## CdGeP2 (P-4m2)
optB86b-vdW results
atomic volume: 22.9 Å3/atom
experiment: CdGeP2 (I-42d): volume = 22.15 Å³/atom (diffraction)

## GaLiSc2 (I4/mmm)
DFT-HSE06 results
atomic volume: 19.1 Å3/atom

## CdPb4STe4 (R-3m), under biaxial strain of +1.6% in the (0001) plane
DFT-HSE06 results
atomic volume: 31.9 Å3/atom

## TaVGe4 (C2/m)
DFT-r2SCAN results
atomic volume: 15.3 Å3/atom

## NiTa (P4/mmm)
DFT-r2SCAN results
atomic volume: 14.0 Å3/atom

## Rh2YCa (Cmmm)
r2SCAN+D3(BJ)-ATM results
atomic volume: 19.6 Å3/atom

## 15R-carborundum, at p = 15 GPa
PET-OMat-S (machine-learned potential) results
atomic volume: 9.9 Å3/atom
experiment: SiC (P3m1) at ambient pressure: volume = 10.34 Å³/atom (diffraction)

## Cd3ZnSTe3 (R3m)
Stillinger-Weber (force field) results
atomic volume: 30.1 Å3/atom